* B10Mn3 [C2/m]: DFT-r2SCAN energy of formation -0.2 eV per atom
* HfO7Ta2 [Ima2]: DFT-PBE net moment 0.0 μB per atom
* Br2Cl4Fe3 [P31m]: r2SCAN+rVV10 theoretical least direct gap 1.18 eV
* BeCN2 [Cm]: a learned potential, which relaxed it where DFT didn't volume, as a learned potential alone relaxes it 11.04 Å³ per atom, formation energy, as a learned potential alone relaxes it -0.417 eV per atom, energy above rivals, as a learned potential alone relaxes it 126 meV per atom
* Br4TlZn [P-3]: r2SCAN+rVV10 energy of formation -0.8 eV per atom
* AgS2Ta [P6_3mc]: DFT-r2SCAN energy of formation -0.9 eV per atom
* K2O4S [P6_3mc]: DD-RSH-CAM theoretical excess of the least direct gap over the band gap by DD-RSH-CAM 0.05 eV
* F6GePd [R-3]: r2SCAN+rVV10 density 5.05 g/cm³, energy above competing phases -83 meV/atom, cohesive energy 3.96 eV/atom
* Na2ZnSnS4 [I-4]: the RPA on the volume (on PBEsol's orbitals) volume by the RPA 24.18 Å³ per atom
* C6ClFPb [P1]: r2SCAN+rVV10 density 4.38 g/cm³, energy above competing phases 68 meV/atom, cohesive energy 6.36 eV/atom
* ordered Mg0.5Cd0.5P4 [P-1]: DFT-r2SCAN density 3.16 g/cm³, energy above competing phases 1 meV/atom, cohesive energy 3.26 eV/atom
* NdAsS [Pnma]: DFT-PBE (remark: 4f moments left out) net moment 0.0 μB per atom
* FeLi5N3 [Cc]: DFT-HSE06 theoretical least direct gap 1.12 eV
* FeO12Tc3 [R-3c]: DFT-r2SCAN net moment 0.0 μB per atom
* I10Mg2Pb5Te2 [P-3m1]: r2SCAN+rVV10 volume 38 Å³ per atom
* AgNa2Se4Ta [P-42m]: DFT-HSE06 theoretical band gap 2.9 eV
* Ca4N4Ti [P-1]: DFT-PBE volume 16 Å³ per atom [expt.: volume = 15.77 Å³/atom (diffraction)]
* Cu3FePdO8 [C2]: DFT-r2SCAN largest atomic moment 2.20 μB, magnetisation 0.00 T, lead of parallel spins over the best other order -34 meV per magnetic atom
* BaHf(BO3)2 [R-3]: r2SCANh volume 13 Å³ per atom [expt.: BaHf(BO3)2 (R3c): volume = 13.00 Å³/atom (295 K, diffraction)]
* As5BiSi4 [Cm]: r2SCAN+rVV10 energy of formation -0.1 eV per atom
* rhombohedral CsF3Pb: DFT-r2SCAN energy of formation -2.7 eV per atom
* AsCuLa [P3], ISPIN = 1: DFT-r2SCAN energy of formation -1.1 eV per atom
* AsBeNaO4 [I-4], gap: HSE06: the Bethe-Salpeter equation (on r2SCAN's bands) binding energy of the lowest singlet exciton by the Bethe-Salpeter equation 1.564 eV, height of the first bright exciton above the lowest singlet 476 meV, total oscillator strength of the first bright exciton 3.47 per nm³, best-polarised oscillator strength of the first bright exciton 10.4 per nm³, height of the lowest singlet exciton above the lowest triplet 503.2 meV
* As2BaFeTi [I-4m2]: DFT-r2SCAN largest atomic moment 2.86 μB, magnetisation 0.21 T, size of the spin polarisation at Fermi level 100 %, lead of parallel spins over the best other order 57 meV per magnetic atom